Task: estimate the DFT (PBE) result for Mo1 O6 W1 (P4mm).
Answer: cell volume per atom 14.4 Å³ per atom

Q: What does DFT (PBEsol) give for Gd1 Ru3 Si2 (P6/mmm)?
A: The cell volume per atom is 15.8 Å³ per atom.

Q: What does CHGNet 0.3.0 (machine-learned potential) give for C1 N3 Nb2 Ta2 (I4/mmm) (pressure: 7.5 GPa)?
A: The cell volume per atom is 10.8 Å³ per atom.

Measurements on YAg (Pm-3m) find a volume of 23.70 Å³/atom (diffraction).
Task: estimate the r2SCAN meta-GGA result for CsCl-type YAg.
Answer: cell volume per atom 23.8 Å³ per atom

Q: What does DFT (PBEsol) give for cubic cesium tribromogermanate?
A: The cell volume per atom is 32.6 Å³ per atom.

Task: estimate the rev-vdW-DF2 result for Hg2ClI (I4mm) (+1% uniaxial strain along [110]).
Answer: cell volume per atom 32.2 Å³ per atom

Task: estimate the DFT (PBEsol) result for Al3As2Sb (P3m1) (remark: doubtful).
Answer: cell volume per atom 25.0 Å³ per atom

Task: estimate the GFN1-xTB (tight binding) result for Ge3 Sn1 (P3m1) (biaxially strained by +0.5% in the (11-20) plane).
Answer: cell volume per atom 26.3 Å³ per atom

Task: estimate the optB88-vdW result for Al1 Bi1 S3 (R3c).
Answer: cell volume per atom 22.2 Å³ per atom

Q: What does MACE-MPA-0 (machine-learned potential) give for N5 Nb4 Ta1 (Amm2) (biaxially strained by +1.6% in the (010) plane)?
A: The cell volume per atom is 11.1 Å³ per atom.

Q: What does DFT (PBE) give for Al1 Bi1 Ga1 Sb1 (Pmm2)?
A: The cell volume per atom is 31.7 Å³ per atom.

Experiment gives unstrained Cs1 Mn2 P2 (I4/mmm) a volume of 23.87 Å³/atom (diffraction).
Task: estimate the DFT (PBEsol) result for Cs1 Mn2 P2 (I4/mmm) (biaxially strained by -1.6% in the (001) plane).
Answer: cell volume per atom 20.0 Å³ per atom